First-principles data

Hf2CN (space group P2/m), S substituting for N (site 1 of 2), 1 in 6; PBEsol; substitution energy 2.30 eV
tetragonal TiTaRu2 (space group P4/mmm, No. 123), (110) facet, 4.3 Å thin film; rev-vdW-DF2; density of states within about 0.2 eV of the Fermi level 0.829 states/eV per atom
orthorhombic Ba2SrTi3O9 (space group Pmm2, No. 25), neutral barium vacancy, simulation box of 30 atoms; PBEsol+U (remark: doubtful: the moment doesn't fit the electron count, so bands are partly filled on this k-mesh); net spin moment of the cell 0.855 μB; largest spin moment on one atom 0.087 μB
NaLiTaNbO6 (space group R3), neutral Ta vacancy, 40-atom cell; PBEsol; net spin moment of the cell 5 μB; largest spin moment on one atom 0.870 μB
orthorhombic ZrO2 (space group Pnma, No. 62); PBEsol; energy of formation -3.35 eV/atom; vs lab value: ZrO2 (phase not stated): formation enthalpy -1097 kJ/mol (298 K)
Ge; LDA; volume 22.3 Å³/atom; vs lab value: volume 22.63 Å³/atom (diffraction)
monoclinic WMoSe4 (space group Cc, No. 9), nanosheet, 2-layer stack; PBE+D3(BJ); cleavage energy 0.58 J/m2
trigonal InAlAsSb (space group P3m1, No. 156), neutral antimony on the indium site, simulation box of 36 atoms; PBEsol; mean outward shift of the defect site's first shell of neighbours 0.122 Å; largest shift of a host atom 0.138 Å
cubic WAu (space group Pm-3m, No. 221); EAM (force field); energy of mixing from Au and W in the Im-3m structure 669.9 meV/atom
TiVMnCo (space group P4mm), (110) surface, 4.1 Å film; PBEsol; work function 4.00 eV
TaMo (space group Cmmm), (100) surface, 8.1 Å film; PBE; surface energy 3.16 J/m2
orthorhombic Cs2Te (space group Pnma, No. 62), (010) facet, 8.6 Å thin film; PBEsol; surface energy 0.21 J/m2
Hf3ZrO8 (space group Pmm2), N substituting for O (site 2 of 6), 6.25% N; HSE06@PBE; calculated widest gap near the Fermi level 3.312 eV; calculated gap between filled and empty levels 1.591 eV; net spin moment of the cell 1 μB; largest spin moment on one atom 0.225 μB
As2Te3, selenium replacing arsenic (6-fold site) in a sheet, substitution level 1/12; PBE+rVV10L (remark: doubtful: it includes the strain energy of another functional's geometry); substitution energy 0.85 eV
tetragonal LiTi2O4 (space group I4_1/amd, No. 141), neutral lithium on the titanium site, 28-atom supercell, elemental reference states; SevenNet-l3i5 (machine-learned potential); defect formation energy 0.68 eV
trigonal CdZnTe2 (space group P3m1, No. 156), (11-20) facet, 4.4 Å thin film; r2SCAN; ionization energy 5.85 eV
hexagonal TaSi2, (0001) facet, 8.7 Å thin film; PW91 (remark: doubtful: it includes the strain energy of another functional's geometry); surface energy 2.33 J/m2
orthorhombic InGa3NAs3 (space group Pmm2, No. 25); PET-OMAD-S (machine-learned potential); volume 20.6 Å³/atom
3C-SiC (space group F-43m), neutral Li interstitial, 54-atom cell; PBE+D3(BJ) (remark: doubtful); net spin moment of the cell 0.104 μB; largest spin moment on one atom 0.004 μB
trigonal GaAlAs2 (space group P3m1, No. 156), neutral aluminum on the arsenic site (next to 3 Al and 1 Ga), in-plane strain: -0.8% biaxial, plane: (0001), cell size: 36 atoms, μi = μi(pure element); PBEsol; defect formation energy 3.31 eV
TiNiSi (space group F-43m), (110) surface, 3.9 Å film; PET-OMat-S (machine-learned potential); surface energy 2.14 J/m2
rhombohedral In2TeSe (space group R3m, No. 160); PBE+D3(BJ); lowest optical phonon at the zone centre (negative if imaginary) 34.34 cm⁻¹
trigonal Mo2C (space group P-3m1, No. 164), (11-20) facet, 4.6 Å thin film; PBE; work function 3.97 eV; vs lab value: Mo2C (phase not stated): work function 4.74 eV
trigonal TiZr2N3 (space group P-3m1, No. 164), neutral interstitial boron atom, simulation box of 24 atoms; LDA; density of states within about 0.4 eV of the Fermi level 0.362 states/eV per atom
β-InSe (space group P63/mmc), sheet, 2 layers; PBE+D3; electron affinity 4.61 eV; vs lab value: InSe (layered, R3m): electron affinity 4.45 eV (few layers)
orthorhombic Hf6ZrSnO16 (space group Amm2, No. 38); PBEsol; mean electron mass 1.03 m_e
tetragonal InGa3Al2N6 (space group P-4m2, No. 115), carbon replacing nitrogen (site 3 of 3), with 16.7% carbon; PBEsol; lattice constant a 3.188 Å; lattice constant c 14.10 Å; mean distance from the doped site to its 4 nearest neighbours 2.026 Å; change in volume per atom 2.300 %
tetragonal RuO2 (space group I4_1/amd, No. 141), (110) facet, 6.7 Å thin film; PW91 (remark: doubtful: it includes the strain energy of another functional's geometry); surface energy 1.51 J/m2
orthorhombic MgZnO2 (space group Ama2, No. 40); rigid-ion Morse (force field); volume 12.4 Å³/atom
orthorhombic WMo2Si6 (space group C222, No. 21), (001) facet, 19.7 Å thin film; PBEsol; work function 4.27 eV
monoclinic W2Mo2S7Se (space group Pm, No. 6), nanosheet, 1-layer; LDA (remark: doubtful: it includes the strain energy of another functional's geometry); energy of formation -0.98 eV/atom
monoclinic Al4GeO8 (space group C2/m, No. 12); PBE; hole mass (harmonic mean over directions) 4.168 m_e